First-principles data

Task: estimate the optB88-vdW result for hexagonal-diamond Ge (P6$_3$/mmc, hexagonal) (uniaxial strain ε = -1% along [1$\bar{1}$00]).
Answer: volume 24.2 Å³ per atom
Experiment gives unstrained Ge (Fd-3m) a volume of 22.64 Å³/atom (298 K, diffraction).

Q: What does MS0 give for FeIr$_7$ (Fm$\bar{3}$m, cubic) (remark: not the ground state)?
A: The volume is 13.6 Å³ per atom.

Task: estimate the GGA-PBEsol result for MgFe2SiP (I4mm).
Answer: density of states within about 0.2 eV of the Fermi level 0.747 states/eV per atom, shear modulus (Hill average) 63.96 GPa, Young's modulus (Hill average) 169.2 GPa, elastic constant C11 263.6 GPa, elastic constant C12 117.8 GPa and elastic constant C13 102.4 GPa

Task: estimate the HISS result for InGa3Al4Sb8 (R3m).
Answer: calculated smallest direct gap 1.199 eV and hole mass (harmonic mean over directions) 0.220 m_e

Q: What does AM05 give for Cl$_2$HgO$_2$Sr$_2$ (C2/m, monoclinic)?
A: The mean electronic relative permittivity is 3.537 and the long-wavelength refractive index (mean over directions) is 1.881.

Task: estimate the MACE-MPA-0 (machine-learned potential) result for SeV (P6$_3$/mmc, hexagonal) (biaxially strained by -0.8% in the (0001) plane) (remark: not the ground state).
Answer: energy relative to the unstrained cell 0.614 meV/atom and mean in-plane stress, positive in tension -0.685 GPa

Q: What does rVV10 give for B$_2$Fe (P6/mmm, hexagonal)?
A: The lowest optical phonon at the zone centre (negative if imaginary) is 301.6 cm⁻¹.

Task: estimate the GGA-PBEsol result for LiPt$_5$ (C2/m, monoclinic).
Answer: density of states within about 0.2 eV of the Fermi level 0.905 states/eV per atom, shear modulus (Hill average) 92.50 GPa, Young's modulus (Hill average) 244.4 GPa, Poisson's ratio (Hill average) 0.321, longitudinal speed of sound in a polycrystal 4.326 km/s and transverse speed of sound in a polycrystal 2.219 km/s

Q: What does r2SCAN+rVV10 give for TiTa2Si2 (P4/mbm)?
A: The energy of formation is -0.74 eV per atom.

Task: estimate the r2SCAN+D3(BJ)-ATM result for GeHfPdSi (Pmn2$_1$, orthorhombic).
Answer: volume 17.2 Å³ per atom

Q: What does r²SCAN give for CaI$_3$K (R$\bar{3}$, rhombohedral)?
A: The volume is 45.3 Å³ per atom.

Task: estimate the PET-OMat-S (machine-learned potential) result for L21 Au$_2$InLu.
Answer: volume 20.5 Å³ per atom
Experiment gives it a volume of 19.84 Å³/atom (diffraction).

Q: What does HSE06+D3(BJ) give for HfPtS$_6$Zr (P3m1, trigonal) (biaxially strained by +1.5% in the (0001) plane)?
A: The calculated band gap is 1.02 eV.

Q: What does r²SCAN give for Heusler MnIr2Al (Fm-3m)?
A: The lowest optical phonon at the zone centre (negative if imaginary) is 156.2 cm⁻¹.

Task: estimate the r2SCAN+D3(BJ) result for BaAl2C2 (P-3m1).
Answer: volume 15.2 Å³ per atom

Task: estimate the r²SCAN result for C$_2$NbSi (R3m, rhombohedral).
Answer: volume 12.3 Å³ per atom

Task: estimate the PET-OMat-S (machine-learned potential) result for Ag$_4$S$_2$SeTe$_3$Ti$_2$ (P1, triclinic).
Answer: energy of formation -0.47 eV per atom

Task: estimate the PET-OMAD-S (machine-learned potential) result for LaTeBr (P4/nmm) (on the lattice of LaTeCl).
Answer: lowest optical phonon at the zone centre (negative if imaginary) 45.31 cm⁻¹

Q: What does r2SCAN+rVV10 give for C$_2$Co$_4$LaNi$_2$Sc (I4/mmm, tetragonal)?
A: The energy of formation is -0.02 eV per atom.

Task: estimate the r²SCAN result for FeNi$_{10}$Pt (C2/m, monoclinic) (uniaxial strain ε = -0.8% along [010]).
Answer: lowest optical phonon at the zone centre (negative if imaginary) 111.5 cm⁻¹

Task: estimate the optB88-vdW result for Ca$_2$O$_4$Sn (Pnma, orthorhombic).
Answer: calculated band gap 2.69 eV
Experimentally, Ca2O4Sn (Pbam) has a band gap of 5.05 eV.

Task: estimate the r²SCAN result for NbPdAl (I4mm).
Answer: resistivity from phonons at 300 K (in the basal plane) 11.70 μΩ cm, resistivity from phonons at 300 K (along c) 14.63 μΩ cm, electron-phonon coupling constant λ 0.191 and electrons' mean free path at 300 K 15.94 nm

Q: What does MS-B86bl give for Ba$_2$Cu (Amm2, orthorhombic)?
A: The volume is 44.5 Å³ per atom.

Task: estimate the HSE result for MgPb$_2$SnTe$_4$ (R3m, rhombohedral) (biaxially strained by -1% in the (11$\bar{2}$0) plane).
Answer: strain normal to the (11-20) plane 0.822 %